DFT results

Within HSE06 hybrid DFT, triclinic Na2CuAgCo4O8 (P-1, #2) is found to have a calculated band gap Eg of 2.50 eV.

Within HSE06 hybrid DFT, orthorhombic germanium selenide is found to have a calculated band gap Eg of 1.17 eV. Experimentally, it has a band gap of 1.0 eV (single crystal, optical absorption).

A sheet of ZrMoSe2Te2 (Cm) (2 layers) was studied in PBE+D3(BJ), where its near-Fermi-level density of states (DOS, window half-width ≈ 0.2 eV) equals 0.479 states/eV per atom.

Within MS2, monoclinic Ga5N2Sb2As (C2, #5) (remark: doubtful: it includes the strain energy of another functional's geometry) is found to have a formation enthalpy of -0.07 eV per atom.

Within DFT (PBE), monoclinic GeHfSiO6 (P2, #3) (remark: doubtful: the cell and its end members may not have kept one structure) is found to have an alloy formation enthalpy from the C222 parent compounds GeSi2O6 and GeHf2O6 of -3.910 meV atom⁻¹.

Within PET-OMAD-S (machine-learned potential), antifluorite magnesium germanide (111) (Fm-3m, #225) (film thickness 18.4 Å) is found to have a surface energy σ of 0.64 J/m2.

Within PBEsol+D3(BJ), a 2D sheet of monoclinic ordered Mg0.5Zn0.5Br2 (C2/m, #12) (3 monolayers) is found to have an ionization potential (IP) of 7.11 eV.

body-centered cubic niobium (110) (film thickness 7.0 Å) was studied in DFT (PBE), where its mean nearest-neighbor separation equals 2.813 angstrom, its slab thickness between the outermost nuclei equals 4.551 angstrom and its closest atom–atom distance equals 2.813 angstrom.

Within PBE0@PBE, tetragonal YTeF (100) (P4/nmm, #129) (film thickness 6.1 Å) is found to have an E_vac − E_CBM of 2.06 eV.

monoclinic ordered Hf0.5Ti0.5O2 (Pc, #7) was studied in r2SCAN meta-GGA (remark: doubtful: it includes the strain energy of another functional's geometry), where its formation enthalpy equals -3.55 eV per atom. Experimentally, HfTiO4 (orthorhombic alpha-PbO2 type, disordered, Pbcn) has a formation enthalpy of -2034 kJ/mol (powder, 298 K, oxide-melt solution calorimetry with tabulated oxide enthalpies).

Within rSCAN, L12 Fe3Ni (remark: doubtful: it includes the strain energy of another functional's geometry) is found to have a mixing enthalpy (reference states: Fe and Ni, both in space group Fm-3m) of -258.9 meV atom⁻¹.

Within vdW-DF-C09, orthorhombic Sc6YGa3N10 (Amm2, #38) (remark: doubtful: the gap is so narrow that the bands may be crossed or inverted) is found to have a calculated band gap Eg of 0.13 eV.